Simulation summary

We ran r2SCAN meta-GGA on bromargyrite (silver bromide) (-1% isotropic strain within the (111) plane) (remark: doubtful) and found that its hole effective mass m<sub>h</sub>* harmonically averaged over directions is 0.569 m₀. In the lab, unstrained AgBr (Fm-3m) shows a hole mass of 0.79 m_e (single crystal, polaron mass; one of two values from band anisotropy, cyclotron resonance).
We ran r2SCAN meta-GGA on the cadmium mercury zinc sulfide CdHgZn<sub>3</sub>S<sub>5</sub> (space group R3m, rhombohedral) and found that its hole effective mass m<sub>h</sub>* harmonically averaged over directions is 0.436 m₀.
We ran GGA-PBE on InHF<sub>2</sub> (space group P4/mmm, tetragonal) (-1.6% isotropic strain within the (001) plane) and found that its hole effective mass m<sub>h</sub>* harmonically averaged over directions is 0.587 m₀.
When zincblende aluminum phosphide ((001)-plane biaxial strain: +1.6%, cell clamped out of plane) is calculated with PBE+D3(BJ), the hole effective mass m<sub>h</sub>* harmonically averaged over directions is 0.409 m₀, the total energy per atom referenced to zero strain is 6.297 meV per atom and the direction-averaged in-plane stress σ<sub>ip</sub> (positive for tension) is 2.988 GPa.
We ran DFT-LDA on In<sub>3</sub>ClBr<sub>2</sub> (space group P-6m2, hexagonal) and found that its hole effective mass m<sub>h</sub>* harmonically averaged over directions is 0.204 m₀, its VRH shear modulus G is 3.83 GPa, its E<sub>VRH</sub> is 10.81 GPa, its single-crystal elastic constant C11 is 19.63 GPa and its single-crystal elastic constant C12 is 18.78 GPa.
We ran AM05 on the scandium indium aluminum nitride ScInAlN<sub>3</sub> (space group Imm2, orthorhombic) (+1.6% [001] uniaxial strain) and found that its hole effective mass m<sub>h</sub>* harmonically averaged over directions is 0.492 m₀.
When the aluminum gallium nitride Al<sub>3</sub>Ga<sub>5</sub>N<sub>8</sub> (space group Pmm2, orthorhombic) is calculated with optB88-vdW, the hole effective mass m<sub>h</sub>* harmonically averaged over directions is 0.439 m₀.
We ran r2SCAN meta-GGA on In3AlGa2S3Se3 (space group Cm) and found that its hole effective mass m<sub>h</sub>* harmonically averaged over directions is 0.396 m₀.
When Ba<sub>3</sub>S<sub>2</sub>Se (space group P-6m2, hexagonal) is calculated with SCAN, the hole effective mass m<sub>h</sub>* harmonically averaged over directions is 1.880 m₀, the VRH shear modulus G is 22.21 GPa, the E<sub>VRH</sub> is 56.87 GPa, the single-crystal elastic constant C11 is 67.03 GPa and the single-crystal elastic constant C12 is 31.61 GPa.
When the barium magnesium sulfide BaMgS<sub>2</sub> (space group R-3m, rhombohedral) is calculated with r²SCAN+D3(BJ), the hole effective mass m<sub>h</sub>* harmonically averaged over directions is 0.497 m₀.
We ran GGA-PBE on the magnesium gallium aluminum oxide Mg<sub>3</sub>GaAlO<sub>6</sub> (space group R3m, rhombohedral) (+0.5% [0001] uniaxial strain) (remark: doubtful) and found that its hole effective mass m<sub>h</sub>* harmonically averaged over directions is 2.926 m₀.
When the hafnium zirconium sulfide HfZr<sub>3</sub>S<sub>8</sub> (space group Amm2, orthorhombic) is calculated with GGA-PBE (remark: doubtful), the hole effective mass m<sub>h</sub>* harmonically averaged over directions is 0.367 m₀.
When HfGeSi<sub>4</sub>N<sub>8</sub> (space group R3m, rhombohedral) is calculated with optB88-vdW, the hole effective mass m<sub>h</sub>* harmonically averaged over directions is 0.689 m₀.
When rutile titanium dioxide (space group P4<sub>2</sub>/mnm, tetragonal) (under +0.75% shear between [100] and [001]) is calculated with mBJ, the hole effective mass m<sub>h</sub>* harmonically averaged over directions is 2.534 m₀. When unstrained TiO2 (anatase, I41/amd) is measured, the hole mass is 0.8 m_e.
When WZ indium phosphide is calculated with GLLB-SC, the hole effective mass m<sub>h</sub>* harmonically averaged over directions is 0.226 m₀. As measured, InP (P63mc) has a hole mass of 0.25 m_e (nanostructure, in the basal plane, magneto-photoluminescence up to 29 T).
When Mg<sub>3</sub>Pb<sub>5</sub>S<sub>7</sub>Se (space group R3m, rhombohedral) is calculated with r2SCAN meta-GGA (remark: doubtful: the gap is so narrow that the bands may be inverted), the hole effective mass m<sub>h</sub>* harmonically averaged over directions is 0.231 m₀.